SnSi4Ge2C (Pm), +2% biaxial strain in the (001) plane, other dimensions held by r²SCAN → min. optical phonon freq. at Γ (imag. as negative) 68.08 cm⁻¹
Co$_{3}$AgC (Pm$\bar{3}$m) by HSEsol (remark: doubtful) → min. optical phonon freq. at Γ (imag. as negative) 150.0 cm⁻¹
MnSnF$_{6}$ (P$\bar{1}$) by MACE-MPA-0 (machine-learned potential) (remark: not the ground state) → min. optical phonon freq. at Γ (imag. as negative) 61.71 cm⁻¹
CaCd$_{2}$ZnS$_{4}$ (R3m), cell parameters taken from CaCd$_{2}$ZnSe$_{4}$ by r²SCAN → min. optical phonon freq. at Γ (imag. as negative) 35.33 cm⁻¹
KRhSe2 (R3m), +1.5% biaxial strain in the (0001) plane by PBEsol → min. optical phonon freq. at Γ (imag. as negative) 98.00 cm⁻¹
layered perovskite Sr$_{2}$TiO$_{4}$, ε$_{biax}$ = +0.5% in the (110) plane by PBEsol → min. optical phonon freq. at Γ (imag. as negative) 109.3 cm⁻¹, Tr(κ$_{L}$)/3 at 300 K 5.199 W/m-K, κ$_{L}$ perpendicular to c at 300 K 5.689 W/m-K, c-axis phonon thermal conductivity κ$_{ph}$ at T = 300 K 4.218 W/m-K, lattice thermal conductivity (κ$_{xx}$ + κ$_{yy}$ + κ$_{zz}$)/3 at 300 K with one isotope per element 5.215 W/m-K; vs experiment: Sr2TiO4 (I4/mmm): thermal conductivity = 2.9 W/(m K) (film, 200 nm, along c, 295 K, time-domain thermoreflectance)
BiNO$_{2}$F$_{6}$ (Cmmm), P = 3 GPa by rVV10 (remark: doubtful: it relaxed to a cell whose proportions differ from the given one's by over 8%) → min. optical phonon freq. at Γ (imag. as negative) -54.01 cm⁻¹
CuAl$_{5}$ (P$\bar{3}$m1) by HSE06 → min. optical phonon freq. at Γ (imag. as negative) 81.42 cm⁻¹